* Be16Ge8Si8SbP31 (space group P1, #1): r²SCANh ΔH_f -0.39 eV atom⁻¹
* CuTi8Sn7F48 (space group I4/mmm): PBE0 ΔH_f -3.08 eV atom⁻¹
* Sr2BiSbO6 (space group R-3): r2SCAN ΔH_f -2.22 eV atom⁻¹
* Zr2NbSi2 (space group P4/mbm, #127): r2SCAN ΔH_f -0.91 eV atom⁻¹
* ScTeSe (space group P-1, #2): r²SCAN+rVV10 ΔH_f -1.40 eV atom⁻¹
* Bi3Al5O12 (space group Ia-3d, #230): r2SCAN ΔH_f -2.52 eV atom⁻¹
* MgTe (space group F-43m, #216), ISPIN = 1: r²SCAN+rVV10 ΔH_f -1.03 eV atom⁻¹; vs measured: MgTe (wurtzite, P63mc): formation enthalpy = -209.2 kJ/mol (298 K)
* sulvanite-type Cu3NbS4: r2SCAN ΔH_f -0.72 eV atom⁻¹
* Mg2HgZn2Se5 (space group C2, #5): r²SCAN+rVV10 ΔH_f -0.94 eV atom⁻¹
* CsCl-type ZrCo: r2SCAN ΔH_f -0.32 eV atom⁻¹; vs measured: formation enthalpy = -71.6 kJ/mol (298 K, direct synthesis calorimetry)
* LiTa11Si24 (space group C2, #5): r2SCAN ΔH_f -0.39 eV atom⁻¹
* Ag2TeO3 (space group P21/c): HSE06+D3 ΔH_f -0.53 eV atom⁻¹
* Nb2CuSi2 (space group P4/mbm, #127): r2SCAN ΔH_f -0.40 eV atom⁻¹
* In2GeSe (space group I-42d): PBEsol ΔH_f -0.19 eV atom⁻¹
* B2 ScPt (space group Pm-3m): r²SCAN+rVV10 ΔH_f -1.29 eV atom⁻¹; vs measured: formation enthalpy = -209.6 kJ/mol
* Cu2CdSiTeSe3 (space group Cm, #8): r2SCAN ΔH_f -0.40 eV atom⁻¹
* Heusler ScAu2Al: r2SCAN ΔH_f -0.73 eV atom⁻¹
* Ag16Cu8RuO4(PO4)7 (space group P1, #1): r2SCAN ΔH_f -1.15 eV atom⁻¹
* Ba6Ca7 (space group C2/m, #12): r2SCAN ΔH_f 0.02 eV atom⁻¹
* Ni3AlO6 (space group P-3m1, #164): r2SCAN ΔH_f -1.58 eV atom⁻¹
* VCl3·6H2O (space group P21/c, #14): r²SCAN+rVV10 ΔH_f -1.23 eV atom⁻¹
* Ga3SiCN3 (space group Pm, #6): HSE06+D3 ΔH_f -0.61 eV atom⁻¹
* Mn5Fe5Si6 (space group Amm2, #38), ISPIN = 1: r2SCAN ΔH_f -0.05 eV atom⁻¹
* La3ZrPd12 (space group P4/mmm, #123): r2SCAN ΔH_f -0.82 eV atom⁻¹
* BaCu3O4 (space group Cmmm, #65): r²SCAN+U ΔH_f -1.35 eV atom⁻¹
* Sr3Ga2O6 (space group R-3, #148): HSE06 ΔH_f -2.46 eV atom⁻¹
* Nb4AlC2 (space group Cmcm): r2SCAN ΔH_f -0.55 eV atom⁻¹
* YZnGe (space group P63/mmc, #194): revTPSS ΔH_f -0.77 eV atom⁻¹
* Sc3AsS (space group Pnma): r2SCAN ΔH_f -1.48 eV atom⁻¹
* LuMg2Ir (space group Cmcm): r2SCAN ΔH_f -0.51 eV atom⁻¹
* VWSe4 (space group P-6m2, #187): r2SCAN ΔH_f -0.73 eV atom⁻¹
* LiGeSbSe3 (space group Pmn21, #31): r²SCAN+rVV10 ΔH_f -0.53 eV atom⁻¹